First-principles data

We ran r2SCAN meta-GGA on YCoGe₂ in Cmcm, #63 and found that its root-mean-square Fermi velocity is 5.82 10⁵ m/s and its ratio of the highest to the lowest plasma frequency is 2.09.

When FrMgF3 in Pm-3m is calculated with HSE06 hybrid DFT, the calculated band gap is 7.82 eV.

We ran r2SCAN meta-GGA on NaLi₂Sb in Fm3̄m, #225 and found that its density is 3.34 g/cm³, its energy above competing phases is -7 meV/atom and its cohesive energy is 2.39 eV/atom.

When CaGaAlO4 in P1 is calculated with HSE06 hybrid DFT, the magnetic moment is 0.00 μB/atom.

We ran r2SCAN meta-GGA on HfTi₄Ta in P6/mmm, #191 and found that its density is 8.42 g/cm³, its cohesive energy is 5.47 eV/atom and its states at Fermi level is 0.911 per eV per atom.

When TiCo₂Rh in P4/mmm, #123 is calculated with r2SCAN meta-GGA, the largest atomic moment is 1.72 μB, the magnetisation is 0.64 T, the size of the spin polarisation at Fermi level is 82 % and the lead of parallel spins over the best other order is 21 meV per magnetic atom.

We ran r2SCAN meta-GGA on PbFCl-type BaHBr and found that its calculated band gap is 3.57 eV.

When K2Cu2ThS4 in C2/m is calculated with HSE06 hybrid DFT, the calculated least direct gap is 1.95 eV. In experiments on K2Cu2ThS4 (C2/m), the band gap is 2.17 eV (optical measurement).

When NbMoTe in P4/nmm, #129 (wavelength: 633, thickness: 10) is calculated with r2SCAN meta-GGA, the least plasma energy over polarisations is 1.10 eV, the reflectance at 633 nm is 56 %, the plasmonic quality −ε1/ε2 at 633 nm is 0.00, the lightness L* is 78, the redness a* is 4 and the yellowness b* is 0.00.

When MoSI in F4̄3m, #216 is calculated with HSE06 hybrid DFT, the calculated least direct gap is 1.88 eV.

When NbSe₂I₂ in C2/m, #12 is calculated with r²SCAN+rVV10 (remark: without LO-TO splitting), the highest zone-center phonon is 339 cm-1.

When Ba₂PdH₆ in C2/m, #12 is calculated with G0W0 with spin-orbit coupling, the calculated band gap is 3.53 eV.

When HfCd in P4/nmm, #129 is calculated with phonons alone in PBEsol, at 300 K, the mean free path of electrons at 300 K is 8.7 nm.

When KBa3S3Cl in R3m is calculated with the Bethe-Salpeter equation (on r²SCAN's bands), the binding energy of the lowest singlet exciton by the Bethe-Salpeter equation is 0.348 eV and the height of the lowest singlet exciton above the lowest triplet is 10.9 meV.

We ran r²SCAN+D4 on NbOBr₃ in P4̄2₁m, #113 and found that its volume is 26.8 Å³/atom.

We ran perturbation theory (r²SCAN) on Cs₃Nb₂Cl₁₅ in P1̄, #2 (temperature: 300, bands: hse06, carriers: holes, doping: 19) and found that its electronic permittivity, as AMSET was given it is 3.3.